Computed values

Calculations on BiSbTe3 [R3m] (external pressure of 1.5 GPa) with optB86b-vdW (remark: doubtful: the gap is so narrow that the bands may be crossed or inverted) yield a theoretical lowest direct bandgap of 0.049 eV. Calculations on ErNi4Au [F-43m] with GGA-PBE yield a theoretical band gap of 0.00 eV. With GGA-PBEsol, we obtain for BaLaAlO4 [I4mm] a theoretical lowest direct bandgap of 2.786 eV. Calculations on Ba3ZrTi2O9 [Pmm2] (-1.6% axial strain in the [010] direction) with rigid-ion Morse (force field) (remark: doubtful) yield a strain energy of 2.459 meV atom⁻¹ and an applied uniaxial stress (σ > 0 for tension) of -3.719 GPa. Calculations on GaB2AsSb2 [P3m1] with MACE-MPA-0 (machine-learned potential) (remark: doubtful: it relaxed to a cell whose proportions differ from the given one's by over 8%) yield a wavenumber of the lowest-lying optical phonon at the Brillouin zone centre (negative if imaginary) of 49.48 cm^-1. With HSEsol, we obtain for Mg2SnGeO6 [R3] a theoretical band gap of 4.26 eV. With GGA-PBE, we obtain for CsRbSn2I6 [P4/mmm] an average volume per atom of 49.8 Å3/atom. In experiments on AlF3 (R-3c), the band gap is 11.0 eV (approximate value). Calculations on α-AlF3 [R-3c] with LDA yield a theoretical lowest direct bandgap of 7.174 eV. Measurements on SnO2 (P42/mnm) find an electron mass of 0.3 m_e (density-of-states). Calculations on rutile SnO2 [P4_2/mnm] with GGA-PBEsol yield an effective mass of electrons of 0.18 m_0. When Na6MnTe4 (P63mc) is measured, the volume is 31.36 Å³/atom (diffraction). Calculations on Na6MnTe4 [P6_3mc] (spins antiparallel between neighbouring (0001) planes) with GGA-PBEsol yield an average volume per atom of 29.7 Å3/atom. Calculations on Li2TaNbO6 [R3] with HSE06@PBE yield a theoretical band gap of 5.44 eV. Calculations on Cr3GeC [Cmcm] with GGA-PBE yield a formation energy of -0.07 eV/atom. Measurements on unstrained KF (B1, Fm-3m) find a refractive index of 1.361 (at 578 nm). Measurements on unstrained KF (Fm-3m) find an electronic permittivity of 1.86 (low temperature). With GGA-PBEsol, we obtain for KF [Fm-3m] (-1% axial strain in the [001] direction) a wavenumber of the lowest-lying optical phonon at the Brillouin zone centre (negative if imaginary) of 179.6 cm^-1, an average electronic part of the relative permittivity of 2.024, a n_avg (long-wavelength limit, mean over directions) of 1.423 and an optical anisotropy Δn (ne − no) of 0.004. Calculations on CoNiCuAl3 [Cmcm] with SevenNet-0 (machine-learned potential) (remark: doubtful: it relaxed to a cell whose proportions differ from the given one's by over 8%; without LO-TO splitting) yield an ω_max(Γ) of 383 cm^-1. In the lab, TiO2 (tetragonal) shows a static permittivity of 100 (at 1 MHz). Calculations on TiO2 [P3_121] with LDA yield a static relative permittivity of 7.8. Calculations on Sr2ZrRuO6 [P4/mmm] with RPBE (remark: doubtful) yield a magnetic moment per atom of 0.21 Bohr magnetons per atom.